{"compound": "Bi8Te9", "space_group": "R-3m", "method": "DFT (LDA)", "volume [Å³ per atom]": 33.2, "observed": "volume = 34.02 Å³/atom (diffraction)"}
{"compound": "wurtzite AlAs", "space_group": "P63mc", "system": "-3.6% uniaxial strain along [11-20], other dimensions held", "method": "GW (G0W0@PBE)", "computed band gap [eV]": 2.06, "observed": "unstrained AlAs (F-43m): band gap = 2.16 eV (approximate)"}
{"compound": "Cu4CoPtNi2", "space_group": "P4/mmm", "method": "MACE-MPA-0 (machine-learned potential)", "bulk modulus [GPa]": 164}
{"compound": "GeBi3SbTe7", "space_group": "P3m1", "method": "DFT (LDA)", "hole mass (harmonic mean over directions) [m_e]": 0.081}
{"compound": "CaZn5O6", "space_group": "Cm", "method": "MACE-MPA-0 (machine-learned potential)", "remark": "without LO-TO splitting", "top optical phonon [cm⁻¹]": 520}
{"compound": "Mn3Pd3AsP2", "space_group": "P-6", "method": "MS2", "remark": "doubtful: it includes the strain energy of another functional's geometry", "energy of formation [eV per atom]": -0.37}
{"compound": "indium nitride", "system": "-4.5% equibiaxial strain in (10-10)", "method": "DFT-PBEsol", "volume [Å³ per atom]": 14.8, "observed": "unstrained InN (P63mc): volume = 15.39 Å³/atom (diffraction)"}
{"compound": "β-silicon nitride", "system": "at p = 5 GPa", "method": "HSE06@PBE", "computed band gap [eV]": 5.85, "observed": "Si3N4 (cubic spinel, Fd-3m) at ambient pressure: band gap = 4.8 eV (powder, soft X-ray absorption and emission spectroscopy)"}
{"compound": "titanium orthosilicate", "space_group": "Cmmm", "system": "at p = 5 GPa", "method": "DFT-PBEsol", "shear modulus (Hill average) [GPa]": 150.5, "Young's modulus (Hill average) [GPa]": 383.1}
{"compound": "GaBAs2", "space_group": "R3m", "system": "+1% equibiaxial strain in (10-10)", "method": "CHGNet 0.3.0 (machine-learned potential)", "lowest optical phonon at the zone centre (negative if imaginary) [cm⁻¹]": -30.02}
{"compound": "yttrium chromite", "space_group": "Pnma", "system": "-1% equibiaxial strain in (100)", "method": "DFT-r2SCAN", "remark": "not the ground state", "longest distance from Y to its first shell of neighbours [Å]": 2.620, "strain normal to the (100) plane [%]": 0.885}
{"compound": "InGa4AlN6", "space_group": "P3m1", "system": "-3% uniaxial strain along [0001], other dimensions held", "method": "GFN1-xTB (tight binding)", "energy relative to the unstrained cell [meV/atom]": 7.445, "uniaxial stress, positive in tension [GPa]": -6.046}
{"compound": "Ti4GaAl3", "space_group": "Pmmm", "system": "+0.5% biaxial strain in the (010) plane", "method": "DFT (LDA)", "density of states at the Fermi level [states/eV per atom]": 0.863}
{"compound": "ordered Ge0.2Si0.8C", "space_group": "I-4", "method": "AM05", "hole mass (harmonic mean over directions) [m_e]": 0.469}
{"compound": "La2ScTiO6", "space_group": "Fm-3m", "method": "rSCAN", "density of states within about 0.2 eV of the Fermi level [states/eV per atom]": 0.446}
{"compound": "cerium hexaboride", "space_group": "Pm-3m", "method": "DFT-PBEsol", "remark": "doubtful", "density of states within about 0.2 eV of the Fermi level [states/eV per atom]": 0.750, "spin polarisation near the Fermi level [%]": 65.92}